Computed values

CuNi4 in I4/m, no. 87
functional: r2SCAN
remark: doubtful: it includes the strain energy of another functional's geometry
formation energy from the elements: 0.04 eV/atom

Mo4Cr9 in R-3m
functional: r2SCAN-L
remark: doubtful: it includes the strain energy of another functional's geometry
formation energy from the elements: 0.16 eV/atom

BiSbTe3 in R3m, no. 160
functional: PET-OMat-S+D3(BJ) (machine-learned potential)
formation energy from the elements: -0.17 eV/atom

S5SeTa2W in Cm, no. 8, 2D form, 1 layer
functional: PET-MAD-S 1.6 (machine-learned potential)
remark: doubtful: it includes the strain energy of another functional's geometry
formation energy from the elements: -1.07 eV/atom

InSn3 in P-6m2, no. 187
functional: MS1
remark: doubtful: it includes the strain energy of another functional's geometry
formation energy from the elements: 0.03 eV/atom

U2Co2Sn in P4/mbm
functional: SevenNet-0 (machine-learned potential)
formation energy from the elements: -0.27 eV/atom

GeIrSr2 in R3m, no. 160
functional: vdW-DF3-opt1
remark: doubtful: it includes the strain energy of another functional's geometry
formation energy from the elements: -0.50 eV/atom

Hf4O4Ti3Zr in Cm, no. 8
functional: vdW-DF-cx
remark: doubtful: it includes the strain energy of another functional's geometry
formation energy from the elements: -1.91 eV/atom

AgIn5Ni2Pd2 in P3m1, no. 156
functional: HSE06
remark: doubtful: it includes the strain energy of another functional's geometry
formation energy from the elements: -0.35 eV/atom

AsBa2Ni2P3V2 in C2, no. 5
functional: SOGGA
remark: doubtful: it includes the strain energy of another functional's geometry
formation energy from the elements: -0.86 eV/atom

GeLa2O9Zr2 in C2/m, no. 12
functional: AM05
remark: doubtful: it includes the strain energy of another functional's geometry
formation energy from the elements: -3.15 eV/atom

In4SSe2Te in Pm, no. 6
functional: HSE06+D3(BJ)
remark: doubtful: it includes the strain energy of another functional's geometry
formation energy from the elements: -0.54 eV/atom

MgNiGa in P-62m
functional: LDA
remark: doubtful: it includes the strain energy of another functional's geometry
formation energy from the elements: -0.27 eV/atom

CdHg4MgTe8Zn2 in Cm, no. 8
functional: PET-MAD-S 1.6 (machine-learned potential)
formation energy from the elements: -0.44 eV/atom

beta-O3Pu2
functional: MACE-MPA-0 (machine-learned potential)
formation energy from the elements: -3.22 eV/atom
experiment: formation enthalpy = -410 kcal/mol (β, 298 K)

FeMn2 in C2/c, no. 15
functional: r2SCAN+rVV10
remark: doubtful: it includes the strain energy of another functional's geometry
formation energy from the elements: 0.49 eV/atom

Al4CuNi5 in P4/mmm, no. 123
functional: SOGGA
remark: doubtful: it includes the strain energy of another functional's geometry
formation energy from the elements: -0.55 eV/atom

Si3Sr2 in Cmcm, no. 63
functional: r2SCAN
formation energy from the elements: -0.45 eV/atom

BaBi2O5Sr in Pnma, no. 62
functional: PBEsol
formation energy from the elements: -2.02 eV/atom

As2Cd in Pna2_1, no. 33
functional: r2SCAN
formation energy from the elements: -0.15 eV/atom
experiment: As2Cd (I4122): formation enthalpy = -23.4 kJ/mol, or -0.08084 eV/atom (emf of a molten-salt cell)

Zr2Nb2Ru in R3m
functional: MS-PBEl
remark: doubtful: it includes the strain energy of another functional's geometry
formation energy from the elements: -0.15 eV/atom

Pb5Sn3SeTe7 in R3m
functional: HSE06
remark: doubtful: it includes the strain energy of another functional's geometry
formation energy from the elements: -0.41 eV/atom

NiCu3 in P4/mmm
functional: mBEEF
remark: doubtful: it includes the strain energy of another functional's geometry
formation energy from the elements: 0.03 eV/atom

Co5Ni3Ag2 in P3m1
functional: r2SCAN
remark: doubtful: it includes the strain energy of another functional's geometry
formation energy from the elements: 0.20 eV/atom

AlB3N4 in R3m, no. 160
functional: r2SCAN+D4
remark: doubtful: it includes the strain energy of another functional's geometry
formation energy from the elements: -1.19 eV/atom

AgSeY2 in Cmcm, no. 63
functional: MS-PBEl
remark: doubtful: it includes the strain energy of another functional's geometry
formation energy from the elements: -1.12 eV/atom

Fe4Pt5Ni in P4/mmm
functional: r2SCAN
formation energy from the elements: -0.30 eV/atom

PdSe6WZr in Cm, no. 8, 2D form, 1 layer
functional: HSE06+D3(BJ)
remark: doubtful: it includes the strain energy of another functional's geometry
formation energy from the elements: -0.53 eV/atom

BaIr4Ge6 in I-42m
functional: PBEsol
formation energy from the elements: -0.42 eV/atom

HgS4SeZn4 in Imm2, no. 44
functional: PET-OMat-S (machine-learned potential)
formation energy from the elements: -0.65 eV/atom

CO3Sr in P2_1/m, no. 11
functional: r2SCAN
formation energy from the elements: -2.47 eV/atom
experiment: CO3Sr (strontianite, Pnma): formation enthalpy = -1218 kJ/mol (298 K)

Ag3VSe4 in P-43m
functional: rSCAN
formation energy from the elements: -0.39 eV/atom